Calculations on WMo3S5Se3 [Pm] with GFN1-xTB (tight binding) (remark: doubtful: it relaxed to a cell whose proportions differ from the given one's by over 8%) yield a volume of 18.3 Å³ per atom. With PET-OMat-S (machine-learned potential), we obtain for YGa3N4 [C2/m] a volume of 11.4 Å³ per atom. With SevenNet-0 (machine-learned potential), we obtain for hexagonal MgFeGe [P-62m] a volume of 15.0 Å³ per atom. With r2SCAN meta-GGA, we obtain for tetragonal Hf$_{2}$NbN$_{3}$ [I4/mmm] (+2.4% uniaxial strain parallel to [001]) a volume of 11.5 Å³ per atom. With rSCAN, we obtain for PtSn4 [Ccce] (+1.5% biaxial strain in the (001) plane) a volume of 24.3 Å³ per atom. In the lab, unstrained PtSn4 (Ccce) shows a volume of 23.39 Å³/atom (diffraction). With PET-OMAD-S (machine-learned potential), we obtain for orthorhombic calcium difluoride [Pnnm] a volume of 15.7 Å³ per atom. When CaF2 (Fm-3m) is measured, the volume is 13.59 Å³/atom (298 K, diffraction). With DFT (PBE), we obtain for orthorhombic GeSi$_{2}$O$_{6}$ [C222] a volume of 15.1 Å³ per atom. With rSCAN, we obtain for NbRu2Ir [Fm-3m] a volume of 14.9 Å³ per atom.